According to DFT-r2SCAN, Na$_4$CuPdF$_8$ in P$\bar{1}$ has a total magnetic moment per atom of 0.07 Bohr magnetons per atom. According to DFT-PBEsol, InHF$_2$ in P4/mmm has an electron band mass of 0.28 m₀. In experiments on CrSi2 (P6222), the C44 is 149.1 GPa (single crystal), the Poisson's ratio is 0.18 and the Debye temperature is 793 K (single crystal, from elastic constants, from the single-crystal elastic constants of Nakamura). According to MACE-MPA-0 (machine-learned potential), C40 chromium disilicide in P6$_2$22 has a C44 of 144.7 GPa, a Voigt-Reuss-Hill Poisson ratio ν$_{VRH}$ of 0.225, a longitudinal sound velocity v$_l$ (polycrystalline) of 8.810 km/s, a S-wave velocity of the polycrystalline material of 5.250 km/s and a Debye temperature from elastic constants of 757.9 K. According to r2SCAN+rVV10, HfCo$_5$NiGe$_6$ in Cmm2 has a calculated band gap of 0.00 eV. According to SCAN, a two-dimensional crystal of MoSe$_2$ (molybdenum diselenide) has a lowest optical phonon frequency at Γ (imaginary shown as negative) of 173.8 cm^-1. At the DFT-PBE level, Cs$_4$SnPI$_3$ in P$\bar{6}$m2 (+0.5% uniaxial strain parallel to [0001]) shows a σ$_{uniaxial}$ (tensile > 0) of 0.230 GPa. In experiments on MgAg (Pm-3m), the density is 6.042 g/cm³ (single crystal, 298 K). According to DFT-PBEsol, MgAg in P3m1 has an a of 3.014 angstrom, a c-axis lattice parameter of 28.09 angstrom, a D$_{calc}$ of 5.962 g/cm³, an average nearest-neighbor distance of 2.875 angstrom and a shortest interatomic distance involving Ag of 2.837 angstrom. According to MACE-MPA-0 (machine-learned potential), Co$_3$FeSi$_4$ in R3 has a ΔE$_f$ of -0.61 eV per atom. According to PET-OMat-S (machine-learned potential), La2FeAlO6 in P4/mmm has a volume of 11.2 Å^3/atom. According to DFT-PBE, a two-dimensional crystal of HfSnSe$_4$ (lattice fixed to that of TiSnSe$_4$) has an electron work function of 5.53 eV. At the DFT-PBE level, TaV$_2$ in Fd$\bar{3}$m (lattice fixed to that of ZrV$_2$) shows an average nearest-neighbor distance of 2.751 angstrom and an avg. NN distance at the Ta site (16 neighbors) of 3.084 angstrom. According to DFT (LDA), SnZrO$_3$ in Pm$\bar{3}$m has a harmonic average of the effective mass of holes over crystal directions of 0.369 m₀, a VRH shear modulus G of 80.09 GPa, a Hill-averaged Young's modulus of 209.4 GPa, a C11 of 354.7 GPa and a C12 of 94.15 GPa. According to GFN1-xTB (tight binding), WMoS$_2$Se$_2$ in R3m (under an applied pressure of 2 GPa) has a volume of 17.6 Å^3/atom. At the PET-OMat-S (machine-learned potential) level, ScIn$_7$N$_8$ in C2/m (-1% uniaxial strain parallel to [001]) shows an elastic strain energy of 0.904 meV atom⁻¹ and a σ$_{uniaxial}$ (tensile > 0) of -2.340 GPa. At the DFT-PBEsol level, Fe5Co2Ni3 in P2/m shows a density of states N(E) averaged over approximately E$_F$ ± 0.2 eV of 0.971 states/eV per atom, a near-E$_F$ spin polarization of -40.43 % and a maximum local spin moment of 2.513 μB. At the DFT-PBEsol level, Cs$_4$RhCuC$_4$ in P$\bar{3}$m1 (biaxially strained by +1.5% in the (11$\bar{2}$0) plane) shows an a of 5.683 angstrom, a c-axis lattice parameter of 10.28 angstrom, a D$_{calc}$ of 4.365 g/cm³, an average nearest-neighbor distance of 2.217 angstrom, a shortest C nearest-neighbour distance of 1.287 angstrom and a largest C–ligand distance in the first coordination shell of 1.287 angstrom.